First-principles data

r²SCAN predicts that GdCrC2 (space group P6_3/mmc, hexagonal) has a largest local moment of 6.99 Bohr magnetons, a magnetisation μ0M of 0.00 T and an abs(P(EF)) of 0.0 %.
r²SCAN+U gives K3Mn2SbO6 (space group C2/m, monoclinic) a largest local moment of 4.30 Bohr magnetons, a magnetisation μ0M of 0.00 T and a FM stabilisation energy against the most favourable competing order of -12.2 meV per magnetic atom.
Measurements on Mn3Ga (P63/mmc) find an ordered moment of 2.4 μB (D0_19, for Mn). Measurements on Mn3Ga (D0_19, P63/mmc) find a saturation magnetisation of 0.0591 T (300 K, sputtered film on Ru (0001)). r²SCAN predicts that hexagonal Mn3Ga has a largest local moment of 3.76 Bohr magnetons, a magnetisation μ0M of 0.77 T, an abs(P(EF)) of 5 % and a FM stabilisation energy against the most favourable competing order of -94 meV per magnetic atom.
Experimentally, CaCoOS (P63mc) has an ordered moment of 2.72 μB (for Co, 8 K, neutron powder diffraction). r²SCAN gives CaCoOS (space group P63mc) a largest local moment of 2.16 Bohr magnetons, a magnetisation μ0M of 0.00 T and a FM stabilisation energy against the most favourable competing order of -36 meV per magnetic atom.
r²SCAN gives MnNi2Pt (space group P4/mmm, tetragonal) a largest local moment of 3.73 Bohr magnetons, a magnetisation μ0M of 1.26 T and an abs(P(EF)) of 16 %.
r²SCAN predicts that U2Mo3Si4 (space group P2_1/c, monoclinic) has a largest local moment of 1.97 Bohr magnetons, a magnetisation μ0M of 0.32 T, an abs(P(EF)) of 32 % and a FM stabilisation energy against the most favourable competing order of 16 meV per magnetic atom.
r²SCAN predicts that MnRhH2 (space group P4/mmm, tetragonal) has a largest local moment of 3.36 Bohr magnetons, a magnetisation μ0M of 0.00 T, an abs(P(EF)) of 0.0 % and a FM stabilisation energy against the most favourable competing order of -219 meV per magnetic atom.
Experimentally, CsCoO2 (Cmce) has an ordered moment of 2.628 μB (for Co, 300 K, neutron powder diffraction). r²SCAN+U predicts that CsCoO2 (space group Pna21) has a largest local moment of 2.68 Bohr magnetons, a magnetisation μ0M of 0.00 T and a FM stabilisation energy against the most favourable competing order of -277 meV per magnetic atom.